{"compound": "Mg2O3Zn", "space_group": "P-3m1, no. 164", "system": "+3% biaxial strain in the (0001) plane", "method": "LDA", "remark": "doubtful", "m_h* (harmonic average over directions) [m₀]": 1.120}
{"compound": "Al3NP2", "space_group": "P3m1, no. 156", "method": "LDA", "formation energy per atom [eV per atom]": -0.71}
{"compound": "FeI3O9", "space_group": "P63, no. 173", "system": "+2.4% uniaxial strain along [0001], other dimensions held", "method": "optB88-vdW", "remark": "not the ground state; doubtful", "net spin moment [μB/atom]": 0.38}
{"compound": "CaSe4Sn2Zn", "space_group": "P4mm, no. 99", "system": "at 1 GPa", "method": "LDA", "theoretical electronic band gap [eV]": 0.00}
{"compound": "KO6ScZr2", "space_group": "Amm2, no. 38", "method": "r2SCAN", "m_h* (harmonic average over directions) [m₀]": 1.795}
{"compound": "Si8C7Ge", "space_group": "P3m1", "method": "r2SCAN", "remark": "doubtful: it includes the strain energy of another functional's geometry", "formation energy per atom [eV per atom]": -0.16}
{"compound": "F2LuSe2Y", "space_group": "R-3m, no. 166", "system": "-1.6% biaxial strain in the (0001) plane", "method": "PBEsol", "effective mass of electrons [m₀]": 0.49}
{"compound": "C2NbSi2Ti3", "space_group": "Pmm2, no. 25", "system": "+0.5% biaxial strain in the (010) plane", "method": "PBEsol", "volume [Å³/atom]": 13.6}
{"compound": "niobium phosphide", "space_group": "I41md, no. 109", "system": "-4.5% biaxial strain in the (100) plane", "method": "LDA", "volume [Å³/atom]": 14.6}
{"compound": "Ni2Pd", "space_group": "Immm, no. 71", "system": "-0.75% uniaxial strain along [001]", "method": "PBE", "unit-cell edge length a [Å]": 2.652, "unit-cell edge length b [Å]": 3.589, "lattice parameter c [Å]": 7.870, "mass density [g/cm3]": 9.924, "average nearest-neighbour interatomic distance [Å]": 2.551, "shortest bond length from Pd to its first coordination sphere [Å]": 2.574}
{"compound": "iron platinum", "space_group": "R-3m, no. 166", "system": "spins alternating (10-11) planes", "experiment": "FePt (tetraferroplatinum, tetragonal, P4/mmm): density 15.16 g/cm³", "method": "PBEsol", "mass density [g/cm3]": 15.57, "average nearest-neighbour interatomic distance [Å]": 2.635}
{"compound": "CNZr2", "space_group": "P3m1, no. 156", "method": "PBE", "formation energy per atom [eV per atom]": -1.38}
{"compound": "Al4SSe2Te", "system": "atomically thin sheet", "method": "PBE+D4", "m_h* (harmonic average over directions) [m₀]": 0.239}
{"compound": "VCr3B3C", "space_group": "Amm2", "system": "+1.6% biaxial strain in the (001) plane, other dimensions held", "method": "PBEsol", "density of states within about 0.2 eV of the Fermi energy [states/eV per atom]": 0.688, "avg. in-plane stress (+ = tension) [GPa]": 11.35}
{"compound": "BaPb3", "space_group": "R-3m, no. 166", "system": "-0.75% biaxial strain in the (0001) plane", "method": "r2SCAN", "remark": "doubtful", "energy relative to the unstrained structure [meV per atom]": 0.963}
{"compound": "Sr2BiTaO6", "space_group": "Amm2", "method": "SevenNet-0 (machine-learned potential)", "volume [Å³/atom]": 17.5}
{"compound": "BiLi2NbO6", "space_group": "R-3, no. 148", "system": "+3% uniaxial strain along [0001]", "method": "PBE0@PBE", "theoretical E_g^dir [eV]": 3.663}
{"compound": "AgCdHf2", "space_group": "P4mm, no. 99", "method": "PBE", "formation energy per atom [eV per atom]": -0.12}
{"compound": "Ni2TiW", "space_group": "P4/mmm, no. 123", "method": "PBEsol", "volume [Å³/atom]": 12.9}
{"compound": "CuGaSi", "space_group": "P4/nmm, no. 129", "system": "-1.5% biaxial strain in the (001) plane", "method": "PBE", "theoretical electronic band gap [eV]": 0.00}
{"compound": "3C-silicon carbide", "space_group": "F-43m, no. 216", "experiment": "highest zone-centre phonon 797.5 cm⁻¹ (3C (zinc blende), 292 K, FTIR reflectance)", "method": "PBEsol+D3(BJ)", "remark": "without LO-TO splitting", "maximum zone-center phonon frequency (no LO-TO splitting) [cm-1]": 804}
{"compound": "BaO6SrZr2", "space_group": "Pmm2, no. 25", "system": "+0.75% biaxial strain in the (001) plane", "method": "MACE-MPA-0 (machine-learned potential)", "volume [Å³/atom]": 15.3}
{"compound": "MoS6TaW", "system": "atomically thin sheet, +2.4% biaxial strain in its plane", "method": "PET-OMAD-S (machine-learned potential)", "energy relative to the unstrained structure [meV per atom]": 16.13, "mean in-plane stress (σ_xx + σ_yy)/2 (negative in compression) [N/m]": 3.508}
{"compound": "Pb9Si7", "space_group": "Cm, no. 8", "method": "PBEsol", "formation energy per atom [eV per atom]": 0.44}